{"compound": "Ga2InP2Sb", "space_group": "P3m1", "system": "neutral vacancy on the P sublattice (VP) (next to 4 Ga), 24-atom simulation cell, with respect to the elemental phases", "method": "MACE-MPA-0 (machine-learned potential)", "E_form [eV]": 2.2}
{"compound": "Zn5V4", "space_group": "I4/mmm", "method": "r2SCAN", "remark": "doubtful: the average over energy may be far from the value at the Fermi level itself, and can even change the other way", "DOS near EF (about ±0.4 eV) [states/eV per atom]": 0.587}
{"compound": "ordered PbS0.4Se0.6", "space_group": "C2/m", "method": "PBE", "theoretical largest spacing between adjacent energy levels near the Fermi level [eV]": 0.447, "theoretical ε(lowest unoccupied) − ε(highest occupied) [eV]": 0.447}
{"compound": "ScSbSe2Te", "space_group": "R3m", "system": "I at the Se position (ISe) (6-fold site), 1 in every 14 substituted", "method": "PBE+D3(BJ)", "unit-cell parameter a [angstrom]": 3.998, "unit-cell parameter c [angstrom]": 28.76, "mean dopant–neighbour distance over the 6 closest atoms [angstrom]": 3.143, "atomic volume change ΔΩ/Ω0 [%]": 1.213}
{"compound": "Sn2PdAu", "space_group": "P-3m1", "system": "(11-20) facet, thickness t = 8.5 Å", "method": "PBEsol", "remark": "doubtful: it includes the strain energy of another functional's geometry", "surface formation energy [J m-2]": 1.0}
{"compound": "Ga2NP", "space_group": "P-4m2", "system": "C at the N position (CN), 1 in every 8 substituted", "method": "PBE+D3", "remark": "doubtful: it includes the strain energy of another functional's geometry", "energy of substitution [eV]": 2.2}
{"compound": "C15 Ir2Y", "system": "neutral vacancy on the Y sublattice (VY), supercell size: 24 atoms, chemical potential limit: Y-rich", "method": "PET-OMAD-S (machine-learned potential)", "E_form [eV]": 3.8}
{"compound": "ordered LiCl0.6Br0.4", "space_group": "R-3m", "system": "(11-20) facet, thickness t = 5.4 Å", "method": "PBE", "electron affinity χ [eV]": 1.9}
{"compound": "ordered Cd0.2Zn0.8S", "space_group": "Cm", "method": "HSE06@PBE", "theoretical largest spacing between adjacent energy levels near the Fermi level [eV]": 2.710, "theoretical ε(lowest unoccupied) − ε(highest occupied) [eV]": 2.710, "experiment": "Cd0.2Zn0.8S (alloy, F-43m): band gap 3.25 eV (film, 190 nm, optical absorption)"}
{"compound": "WSeTe", "space_group": "P-3m1", "system": "isolated sheet, number of layers: 3", "method": "PBE+rVV10L", "remark": "doubtful", "ionization potential (IP) [eV]": 4.8}
{"compound": "Na2TaNbO6", "space_group": "R3", "method": "r2SCAN", "electron effective mass [m₀]": 0.74}
{"compound": "alpha-WO3", "space_group": "P4/nmm", "system": "neutral vacancy on the O sublattice (VO) (next to 2 W), 32 atoms/cell", "method": "RPBE", "theoretical largest spacing between adjacent energy levels near the Fermi level [eV]": 1.212, "theoretical ε(lowest unoccupied) − ε(highest occupied) [eV]": 0.000, "experiment": "undoped WO3 (phase not stated): band gap 2.7 eV (indirect, approximate)"}
{"compound": "Co3ScB2", "space_group": "P6/mmm", "method": "PBE", "DOS near EF (about ±0.4 eV) [states/eV per atom]": 0.582}
{"compound": "KF", "system": "(110)-oriented slab, thickness: approx. 11 Å", "method": "PBEsol", "theoretical lowest direct bandgap [eV]": 4.793}
{"compound": "Co2LaB2", "space_group": "I4/mmm", "method": "MACE-MPA-0 (machine-learned potential)", "formation energy from the elements [eV/atom]": -0.5}
{"compound": "Ni2Pd", "space_group": "P-3m1", "system": "(10-10) facet, thickness t = 11.4 Å", "method": "EAM (force field)", "surface formation energy [J m-2]": 1.7}
{"compound": "ScAlN2", "system": "(110) film, about 8 Å thick ({100} on the underlying cubic axes)", "method": "LDA", "electron affinity χ [eV]": 2.6}
{"compound": "TiNbO4", "space_group": "I-4m2", "system": "(100) surface, 7.8 Å film", "method": "LDA", "remark": "doubtful: it includes the strain energy of another functional's geometry", "surface formation energy [J m-2]": 0.9}
{"compound": "NbHfN2", "space_group": "P-6m2", "method": "PBE", "unit-cell parameter a [angstrom]": 3.049, "unit-cell parameter c [angstrom]": 5.551}
{"compound": "AlMoB MAB phase", "system": "(001) facet, thickness t = 9.3 Å", "method": "PBEsol", "average nearest-neighbor distance [angstrom]": 2.141, "geometric slab thickness excluding atomic radii [angstrom]": 7.979, "minimum atomic pair distance r_min [angstrom]": 1.749}
{"compound": "PdIr2", "space_group": "I4/mmm", "system": "ε_biaxial = -0.8%, strain plane (001)", "method": "rev-vdW-DF2", "remark": "doubtful: the average over energy may be far from the value at the Fermi level itself, and can even change the other way", "DOS near EF (about ±0.4 eV) [states/eV per atom]": 1.159}
{"compound": "AuYO2", "space_group": "P6_3/mmc", "system": "N at the O position (NO), -1.5% biaxial strain in the (0001) plane, 1/16 doping", "method": "PBE", "energy of substitution [eV]": 4.6}
{"compound": "SnCd4SiO8", "space_group": "F-43m", "method": "PBE", "theoretical ε(lowest unoccupied) − ε(highest occupied) [eV]": 0.429}
{"compound": "FePt", "system": "(110)-oriented slab, thickness ≈ 8 Å, Ru substituted for the outermost Fe", "method": "WC", "net magnetic moment μ [μ_B/atom]": 0.9}
{"compound": "Pt2CoFe", "space_group": "Pmmm", "system": "(110) facet, thickness t = 4.4 Å", "method": "PBE", "remark": "doubtful", "DOS near EF (about ±0.2 eV) [states/eV per atom]": 1.049, "spin polarisation in the vicinity of the Fermi level [%]": -56.21, "maximum local spin moment [μ_B]": 3.155}
{"compound": "In2AlP2As", "space_group": "P3m1", "system": "(11-20) surface, 6.1 Å film", "method": "HSEsol", "electron affinity χ [eV]": 4.6}
{"compound": "graphite (C)", "space_group": "P6_3/mmc", "system": "isolated sheet, number of layers: 3", "method": "LDA", "energy of cleavage [J m-2]": 0.1}
{"compound": "SiC", "space_group": "I-4m2", "system": "B at the C position (BC), +1% biaxial strain in the (001) plane, 1/16 doping", "method": "PBE", "energy of substitution [eV]": 2.1}
{"compound": "HfZrS2Se2", "space_group": "Cm", "system": "sheet, 1 layer", "method": "PBE+D3(BJ)", "ionization potential (IP) [eV]": 5.8}
{"compound": "3R-WS2", "system": "isolated sheet, 1L", "method": "HSE06", "electron affinity χ [eV]": 3.6}
{"compound": "Bi2MnSe2Te2", "space_group": "R3m", "system": "isolated sheet, number of layers: 2", "method": "PBE+D3(BJ)", "average nearest-neighbor distance [angstrom]": 2.867, "thickness between the outermost atoms [angstrom]": 23.53, "average interlayer distance d [angstrom]": 13.09}
{"compound": "ZrO2", "space_group": "Pca2_1", "method": "PBE", "volume [Å^3/atom]": 12, "experiment": "volume 11.28 Å³/atom (diffraction)"}